DFT results

NaGaO2 (Pna21) by SevenNet-0 (machine-learned potential) => average volume per atom 13.7 Å3/atom; vs measured: volume = 13.12 Å³/atom (diffraction)
monoclinic Mo2V2S5Se3 (Pm, No. 6), substitutional niobium impurity at the vanadium site (next to 1 S and 5 Se), 1-in-4 replacement by PBEsol => electronic density of states near the Fermi level (within about 0.4 eV) 0.541 states/eV per atom
cubic zirconium iridium boride (Zr2Ir6B) (Fm-3m, No. 225), (111) surface, 13.9 Å thick film by r²SCAN => surface energy σ 2.56 J/m²
orthorhombic Mg5In intermetallic (Amm2, No. 38), (100) surface, 4.8 Å thick film by TM => workfunction 3.75 eV
monoclinic Rb2SiS3 (C2/m, No. 12), substitutional selenium impurity at the sulfur site (site 1 of 3), x_Se = 16.7% by DD-RSH-CAM => calculated width of the largest electronic gap close to EF 5.022 eV, calculated energy separation between the highest filled and lowest empty states 5.022 eV
orthorhombic LuNiGa2 intermetallic (Cmcm, No. 63) by HSE06 => calculated band gap Eg 0.00 eV
tetragonal Ba2AuGa3Al4 intermetallic (P-4m2, No. 115), neutral antisite aluminum on the gallium sublattice (4-fold site), 30-atom cell, chemical potentials of the pure elements by PBEsol => formation energy 0.24 eV
rhombohedral calcium cobalt rhodium oxide (Ca3CoRhO6) (R-3c, No. 167), neutral antisite calcium on the cobalt sublattice, 44-atom cell, chemical potentials of the pure elements by r²SCAN (remark: doubtful: the run may have ended in a false, metastable or unconverged electronic or spin state) => formation energy -4.05 eV
CaSb2F12, sheet by LDA => valence band maximum below the vacuum level 11.02 eV
MnP-type WP, substitutional lead impurity at the tungsten site, 1-in-16 replacement by r2SCAN+rVV10 => electronic density of states near the Fermi level (within about 0.4 eV) 0.480 states/eV per atom
monoclinic Ti6C5O (010) surface (C2/m, No. 12), 13.6 Å thick film by LDA => workfunction 4.01 eV
tetragonal tungsten vanadium oxide (WVO4) (P-42_1m, No. 113), (001) surface, 11.1 Å thick film by rMS-RPBEl => total magnetic moment per atom 0.33 μB/atom